DFT results

At the r2SCAN meta-GGA level, Zr substituting for Ca in CaFeCoC2 (space group I-4m2) (1 in 5) shows a lattice parameter along the a axis of 3.375 angstrom, a lattice parameter c of 9.747 angstrom, a mean distance between the dopant and its 22 nearest neighbours of 3.017 angstrom and a change in cell volume per atom of -3.464 %.

At the HSE06 hybrid DFT level, a S substitutional on O (SO) in delafossite copper gallium oxide (x_S = 5.56%) shows a lattice parameter along the a axis of 3.014 angstrom, a lattice parameter c of 17.37 angstrom, a mean distance between the dopant and its 4 nearest neighbours of 2.209 angstrom and a change in cell volume per atom of 3.634 %.

At the r2SCAN meta-GGA level, an In substitutional on Zn (InZn) (site 1 of 5) in HgZn$_5$S$_3$Te$_3$ (space group P3m1) (1 of 15 replaced) shows a lattice parameter along the a axis of 4.152 angstrom, a lattice parameter c of 20.47 angstrom, a mean distance between the dopant and its 4 nearest neighbours of 2.818 angstrom and a change in cell volume per atom of 2.102 %.

At the r2SCAN meta-GGA level, TaMo (space group P4/nmm) shows a lattice parameter along the a axis of 3.209 angstrom and a lattice parameter c of 12.96 angstrom.

Experiment gives ZrS2 (C6 (CdI2 type), P-3m1) a density of 3.87 g/cm³ (298 K). According to r2SCAN meta-GGA, ZrS$_2$ (zirconium disulfide) (space group Fd$\bar{3}$m) has a lattice parameter along the a axis of 10.46 angstrom, a mass density of 3.606 g cm⁻³, a mean nearest-neighbor separation of 2.571 angstrom and a S–neighbour distance averaged over the 3 closest atoms of 2.571 angstrom.

At the r2SCAN meta-GGA level, a Ga substitutional on Ge (GaGe) (next to 4 Ir and 5 Ni) in IrNi$_3$Ge$_2$ (space group Pmc2$_1$) (1 of 8 replaced) shows a lattice parameter along the a axis of 3.791 angstrom, a b lattice parameter of 7.232 angstrom, a lattice parameter c of 5.409 angstrom, a mean distance between the dopant and its 9 nearest neighbours of 2.494 angstrom and a change in cell volume per atom of -0.226 %.

According to r2SCAN meta-GGA, a Li substitutional on Ti (LiTi) in A15 Ti$_3$Au (1 of 24 replaced) has a lattice parameter along the a axis of 5.081 angstrom, a mean distance between the dopant and its 14 nearest neighbours of 2.949 angstrom and a change in cell volume per atom of -0.187 %.

According to r2SCAN meta-GGA, Pb substituting for Al in Ti3AlC (space group Pm-3m) (1 in 8) has a lattice parameter along the a axis of 4.178 angstrom, a mean distance between the dopant and its 12 nearest neighbours of 3.015 angstrom and a change in cell volume per atom of 0.793 %.

According to r2SCAN meta-GGA, Pb substituting for Ga in Ta4GaP (space group P4/mcc) (1 in 4) has a lattice parameter along the a axis of 6.192 angstrom, a lattice parameter c of 5.179 angstrom, a mean distance between the dopant and its 10 nearest neighbours of 2.786 angstrom and a change in cell volume per atom of 2.722 %.

According to HSE06 hybrid DFT, NaScP$_2$S$_6$ (space group Fdd2) has a lattice parameter along the a axis of 8.445 angstrom, a b lattice parameter of 11.32 angstrom and a lattice parameter c of 21.73 angstrom.

According to r2SCAN meta-GGA, Ga$_5$PAs$_3$Sb (space group Cm) has a lattice parameter along the a axis of 13.39 angstrom, a b lattice parameter of 4.042 angstrom and a lattice parameter c of 9.900 angstrom.

At the HSE06 hybrid DFT level, a Ga substitutional on Bi (GaBi) in rhombohedral Ba$_2$BiTaO$_6$ (1 of 4 replaced) shows a lattice parameter along the a axis of 6.012 angstrom, a lattice parameter c of 14.66 angstrom, a mean distance between the dopant and its 6 nearest neighbours of 2.210 angstrom and a change in cell volume per atom of -2.551 %.

At the r2SCAN meta-GGA level, a Nb substitutional on Sn (NbSn) (next to 2 S and 4 Te) in TiSn$_3$S$_4$Te$_4$ (space group C2) (1 of 6 replaced) shows a lattice parameter along the a axis of 13.20 angstrom, a b lattice parameter of 7.867 angstrom, a lattice parameter c of 7.353 angstrom, a mean distance between the dopant and its 6 nearest neighbours of 2.699 angstrom and a change in cell volume per atom of -0.776 %.

According to r2SCAN meta-GGA, a Ti substitutional on Ta (TiTa) in Ta$_2$Nb$_3$Ru$_5$ (space group P2/m) (1 of 6 replaced) has a lattice parameter along the a axis of 6.910 angstrom, a b lattice parameter of 3.075 angstrom, a lattice parameter c of 7.418 angstrom, a mean distance between the dopant and its 8 nearest neighbours of 2.638 angstrom and a change in cell volume per atom of -0.644 %.

At the r2SCAN meta-GGA level, an Al substitutional on Cd (AlCd) in MgCdZnS$_3$ (space group C2) (1 of 5 replaced) shows a lattice parameter along the a axis of 5.640 angstrom, a b lattice parameter of 16.87 angstrom, a lattice parameter c of 3.999 angstrom, a mean distance between the dopant and its 4 nearest neighbours of 2.288 angstrom and a change in cell volume per atom of -0.266 %.

At the r2SCAN meta-GGA level, LaCuIn$_3$ (space group I4mm) shows a lattice parameter along the a axis of 4.552 angstrom, a lattice parameter c of 11.56 angstrom, a mass density of 7.583 g cm⁻³, a mean nearest-neighbor separation of 2.738 angstrom and a minimum atomic pair distance r$_{min}$ of 2.517 angstrom.

At the r2SCAN meta-GGA level, a Sb substitutional on Si (SbSi) (next to 3 Co, 5 Hf and 1 Si) in Hf$_3$CoSi$_3$ (space group C2/m) (x_Sb = 8.33%) shows a lattice parameter along the a axis of 9.767 angstrom, a b lattice parameter of 3.852 angstrom, a lattice parameter c of 12.81 angstrom, a mean distance between the dopant and its 9 nearest neighbours of 2.733 angstrom and a change in cell volume per atom of 2.375 %.

According to DFT (PBEsol), Ag substituting for Cu (Ag$_{Cu}$) in Heusler InCu$_2$Ce (1 in 16) has a lattice parameter along the a axis of 6.660 angstrom, a mean distance between the dopant and its 8 nearest neighbours of 2.943 angstrom and a change in cell volume per atom of 1.179 %.

At the r2SCAN meta-GGA level, a Sn substitutional on Al (SnAl) (site 3 of 3) in In$_2$Al$_5$Sb$_7$ (space group I$\bar{4}$m2) (1 of 10 replaced) shows a lattice parameter along the a axis of 4.468 angstrom, a lattice parameter c of 44.34 angstrom, a mean distance between the dopant and its 4 nearest neighbours of 2.898 angstrom and a change in cell volume per atom of 1.978 %.

At the r2SCAN meta-GGA level, Sn substituting for Co (6-fold site) in Hf4Co7Ge6 (space group Im-3m) (1 in 14) shows a lattice parameter along the a axis of 7.888 angstrom, a mean distance between the dopant and its 6 nearest neighbours of 2.671 angstrom and a change in cell volume per atom of 4.240 %.

According to r2SCAN meta-GGA, CaLa$_2$InO (space group P4/mmm) has a lattice parameter along the a axis of 5.088 angstrom and a lattice parameter c of 4.893 angstrom.

At the r2SCAN meta-GGA level, In4Al2P5Sb (space group P1) shows a lattice parameter along the a axis of 4.156 angstrom, a b lattice parameter of 7.189 angstrom and a lattice parameter c of 10.95 angstrom.

At the r2SCAN meta-GGA level, a Cu substitutional on Ag (CuAg) (5-fold site) in BaAg$_3$Sn (space group I4mm) (1 of 15 replaced) shows a lattice parameter along the a axis of 4.988 angstrom, a lattice parameter c of 10.35 angstrom, a mean distance between the dopant and its 5 nearest neighbours of 2.598 angstrom and a change in cell volume per atom of -1.378 %.

Experiment gives LaSeF (P63/mmc) a = 4.217, c = 8.188 Å. According to r2SCAN meta-GGA, LaSeF (space group P63/mmc) has a lattice parameter along the a axis of 4.219 angstrom, a lattice parameter c of 8.239 angstrom, a mass density of 6.195 g cm⁻³, a mean nearest-neighbor separation of 2.687 angstrom and a minimum atomic pair distance r$_{min}$ of 2.436 angstrom.

According to r2SCAN meta-GGA, a Mo substitutional on Ti (MoTi) in Ti$_3$AuH$_3$ (space group Pm$\bar{3}$n) (1 of 12 replaced) has a lattice parameter along the a axis of 5.267 angstrom, a mean distance between the dopant and its 4 nearest neighbours of 1.827 angstrom and a change in cell volume per atom of -0.132 %.

According to r2SCAN meta-GGA, Co$_2$Pt$_7$ (space group Fmmm) has a lattice parameter along the a axis of 3.856 angstrom, a b lattice parameter of 11.63 angstrom and a lattice parameter c of 11.66 angstrom.

According to r2SCAN meta-GGA, a Cd substitutional on In (CdIn) in InGa$_2$Al$_3$As$_6$ (space group Pmm2) (1 of 4 replaced) has a lattice parameter along the a axis of 4.038 angstrom, a b lattice parameter of 12.20 angstrom, a lattice parameter c of 5.764 angstrom, a mean distance between the dopant and its 4 nearest neighbours of 2.599 angstrom and a change in cell volume per atom of -0.136 %.

At the HSE06 hybrid DFT level, ZnSnPAs (space group I2$_1$2$_1$2$_1$) shows a lattice parameter along the a axis of 5.759 angstrom, a b lattice parameter of 5.786 angstrom and a lattice parameter c of 11.58 angstrom.

At the r2SCAN meta-GGA level, P substituting for C (site 5 of 5) in Si6C5Ge (space group Pm) (20% P) shows a lattice parameter along the a axis of 5.864 angstrom, a b lattice parameter of 3.290 angstrom, a lattice parameter c of 8.041 angstrom, a mean distance between the dopant and its 4 nearest neighbours of 2.228 angstrom and a change in cell volume per atom of 10.13 %.

In experiments on InNbO4 (P2/c), a = 4.843, b = 5.771, c = 5.149 Å (powder X-ray diffraction at ambient conditions, on the paper's own axes). According to DFT (PBEsol), wolframite indium niobate has a lattice parameter along the a axis of 4.851 angstrom, a b lattice parameter of 5.797 angstrom, a lattice parameter c of 5.145 angstrom, a mass density of 6.238 g cm⁻³, a mean nearest-neighbor separation of 1.954 angstrom and an interaxial angle β in the conventional cell of 91.01 degrees.

At the r2SCAN meta-GGA level, ZrPd$_5$Zn$_4$ (space group P4/mmm) shows a lattice parameter along the a axis of 3.028 angstrom, a lattice parameter c of 16.09 angstrom, a mass density of 9.962 g cm⁻³, a mean nearest-neighbor separation of 2.651 angstrom and a minimum atomic pair distance r$_{min}$ of 2.618 angstrom.

According to r2SCAN meta-GGA, a Zn substitutional on Al (ZnAl) (13-fold site) in Zr$_5$Al$_4$ (space group P6$_3$/mcm) (1 of 16 replaced) has a lattice parameter along the a axis of 8.426 angstrom, a lattice parameter c of 5.790 angstrom, a mean distance between the dopant and its 13 nearest neighbours of 3.133 angstrom and a change in cell volume per atom of -0.256 %.